First-principles data

We ran DFT-PBEsol on rock salt tin monophosphide (remark: doubtful) and found that its electronic density of states near the Fermi level (within about 0.4 eV) is 0.334 states/eV per atom. When Ge3Ga3Sb3SeS2 (space group P31m) (uniaxial [11-20] strain of -1%) is calculated with HISS, the calculated bandgap is 1.00 eV. We ran optB88-vdW on Ti6Mn4FeRu (space group I4/mmm) and found that its electronic density of states near the Fermi level (within about 0.4 eV) is 0.897 states/eV per atom, its spin polarization near E_F is -27.00 % and its max. atomic spin moment m_s is 0.656 μB. When Ta2Ag (space group P4/nmm) is calculated with MACE-MPA-0 (machine-learned potential), the bulk modulus K is 127 GPa. When Rb3NbO4 (space group I4/mmm) is calculated with DFT-r2SCAN, the bulk modulus K is 63 GPa. We ran DFT-r2SCAN on indium(I) chloride (space group P63/mmc) (remark: without LO-TO splitting) and found that its ω_max(Γ) is 85 cm^-1. When Sc2CuAg (space group P4/mmm) is calculated with DFT (LDA) (remark: doubtful), the electronic density of states near the Fermi level (within about 0.2 eV) is 0.782 states/eV per atom and the mean magnitude of the group velocity on the Fermi surface is 3.528 10⁵ m/s. When ε-iron ((11-20) biaxial strain, ε = -1.5%) is calculated with PET-OMat-S (machine-learned potential), the energy difference ΔE with respect to the unstrained lattice is 6.770 meV atom⁻¹ and the mean in-plane stress σ_∥ (positive = tensile) is -7.745 GPa. We ran DFT-HSE06 on Hf2CSe (space group R3m) and found that its calculated bandgap is 0.00 eV. When HgZnSn2P4 (space group I-4) is calculated with PET-OMAD-S (machine-learned potential), the wavenumber of the lowest-lying optical phonon at the Brillouin zone centre (negative if imaginary) is 54.38 cm^-1. When ZrTi3Zn4 (space group P4mm) is calculated with DFT-r2SCAN, the phonon-limited in-plane resistivity ρ_ab at 300 K is 41.76 μΩ·cm, the c-axis electron-phonon resistivity at 300 K is 83.93 μΩ·cm and the mean free path of electrons at 300 K is 3.249 nm. We ran DFT (LDA) on hexagonal GeSb4Te7 (space group P-3m1) and found that its volume is 30.3 Å³ per atom. When RuIr3 (space group Cmmm) is calculated with r2SCAN+SOC, the volume is 14.0 Å³ per atom. We ran r2SCAN+rVV10 on MoTlOCl4 (space group C2) and found that its lattice constant a is 11.80 Å, its unit-cell edge length b is 4.042 Å, its length of lattice vector c is 7.334 Å, its D_calc is 4.617 g/cm3, its mean nearest-neighbour (NN) spacing is 2.287 Å and its conventional unit-cell parameter β is 109.6 degrees. When tantalum diantimonide (space group P4/nmm) (keeping the HfSb2 lattice) is calculated with DFT-HSE06, the calculated bandgap is 0.00 eV. Measurements on unstrained TaSb2 (C2/m) find a band gap of 0 eV (a metal, no gap). When InGaPAs (space group Pmm2) (keeping the InAlPAs lattice) is calculated with DFT-r2SCAN, the mean nearest-neighbour (NN) spacing is 2.457 Å and the average distance from the Ga site to its 4 nearest neighbors is 2.436 Å.